First-principles data

According to PBE+U, monoclinic Mn6Ag3O13 in #12 has a magnetic moment of 0.86 Bohr magnetons per atom.
According to MACE-MPA-0 (machine-learned potential), orthorhombic NiAg in #65 has a lowest ω_opt(Γ) (< 0 if imaginary) of -58.19 cm⁻¹.
At the AM05 level, tetragonal ScNbO4 (scandium orthoniobate) in #115 (remark: without LO-TO splitting) shows a highest-frequency Γ mode without LO–TO splitting of 653 cm⁻¹.
According to mBJ, rhombohedral C (carbon) in #166 (-1.6% biaxial strain in the (0001) plane) has a calculated energy gap of 0.00 eV. When unstrained C (diamond, Fd-3m) is measured, the band gap is 5.3 eV (298 K).
At the r2SCAN meta-GGA level, Nb5N6 in P63/mcm (+1.5% biaxial strain in the (0001) plane) shows an atomic volume of 11.4 Å³/atom. In the lab, unstrained Nb5N6 (P63/mcm) shows a volume of 11.02 Å³/atom (diffraction).
According to r2SCAN meta-GGA, orthorhombic TiPtSiGe in #31 (+1% uniaxial strain along [100]) has an atomic volume of 16.0 Å³/atom.
According to PET-OMat-S (machine-learned potential), Ge3Si in R3m (-0.75% biaxial strain in the (0001) plane) has a lowest ω_opt(Γ) (< 0 if imaginary) of 66.85 cm⁻¹.
At the r2SCAN meta-GGA level, β-tungsten silicide shows an atomic volume of 13.3 Å³/atom. Experimentally, WSi2 (I4/mmm) has a volume of 13.48 Å³/atom (diffraction).
At the r2SCAN meta-GGA level, a two-dimensional (2D) nanosheet of CrGaBr6 shows a valence band maximum below the vacuum level of 7.16 eV.
According to PET-MAD-S 1.6 (machine-learned potential), orthorhombic CoPdGe2 in #31 (+1.5% uniaxial strain along [100]) has a ΔE vs. the undeformed cell of 1.297 meV atom⁻¹ and a longitudinal stress in uniaxial tension (+) or compression (−) of 1.567 GPa.
According to GFN1-xTB (tight binding), orthorhombic ordered Si0.5Sn0.5 in #51 (-2.4% biaxial strain in the (001) plane) has an atomic volume of 26.4 Å³/atom.
At the DFT (PBEsol) level, orthorhombic TiTaNbRu3 in #25 shows a maximum first-shell Nb–neighbour separation r_max of 3.276 Å.